DFT results

Q: What does DFT (PBE) give for MgHfZr2 in Pmm2?
A: The density of states within about 0.2 eV of the Fermi level is 1.122 states/eV per atom.

Task: estimate the DFT (PBEsol) result for NiCo2Ir in #166 (remark: not the ground state).
Answer: density of states within about 0.2 eV of the Fermi level 1.355 states/eV per atom, mean Fermi velocity 2.782 10⁵ m/s, spin polarisation near the Fermi level -50.44 % and largest spin moment on one atom 1.860 μB

Task: estimate the optB88-vdW result for Ta4NbC5 in R-3m (+2% biaxial strain in the (0001) plane).
Answer: density of states within about 0.2 eV of the Fermi level 0.361 states/eV per atom

Task: estimate the DFT (LDA) result for Al4Ir2Ru2Mo in #156.
Answer: density of states within about 0.2 eV of the Fermi level 0.745 states/eV per atom

Q: What does DFT (PBE) give for Sr2ZrNbO6 in I4/m?
A: The density of states within about 0.2 eV of the Fermi level is 0.238 states/eV per atom.

Q: What does SCAN give for NiAs-type TiSb?
A: The density of states within about 0.2 eV of the Fermi level is 0.822 states/eV per atom and the mean Fermi velocity is 2.739 10⁵ m/s.

Q: What does DFT (r2SCAN) give for MoP2 in #12?
A: The density of states within about 0.2 eV of the Fermi level is 0.204 states/eV per atom.

Task: estimate the LAK result for CsCl-type SiRu in #221 (external pressure of 3 GPa).
Answer: density of states within about 0.2 eV of the Fermi level 0.118 states/eV per atom

Q: What does DFT (PBE) give for GaIn2Tb in #225 (cell parameters taken from TbAg2Ga)?
A: The density of states within about 0.2 eV of the Fermi level is 0.792 states/eV per atom, the mean Fermi velocity is 5.291 10⁵ m/s, the spin polarisation near the Fermi level is 34.60 % and the largest spin moment on one atom is 8.225 μB.

Q: What does DFT (PBE) give for Pd in Fm-3m?
A: The density of states within about 0.2 eV of the Fermi level is 2.234 states/eV per atom, the mean Fermi velocity is 2.743 10⁵ m/s, the shear modulus (Hill average) is 42.79 GPa, the Young's modulus (Hill average) is 118.3 GPa, the elastic constant C11 is 199.9 GPa and the elastic constant C12 is 152.3 GPa.
Measurements on Pd (Fm-3m) find a shear modulus of 43.44 GPa (fcc (A1)), a Young's modulus of 117 GPa (cold worked), a C11 of 221 GPa (fcc, single crystal) and a C12 of 176.1 GPa (fcc).

Q: What does DFT (PBEsol) give for L12 FePd3?
A: The density of states within about 0.2 eV of the Fermi level is 0.903 states/eV per atom, the mean Fermi velocity is 3.009 10⁵ m/s, the spin polarisation near the Fermi level is -45.99 %, the shear modulus (Hill average) is 79.08 GPa, the Young's modulus (Hill average) is 209.6 GPa and the elastic constant C11 is 265.0 GPa.
As measured, it has a C11 of 206 GPa (L12 ordered (Cu3Au type), 80 K).

Task: estimate the DFT (LDA) result for a two-dimensional crystal of ReWO6.
Answer: density of states within about 0.2 eV of the Fermi level 0.251 states/eV per atom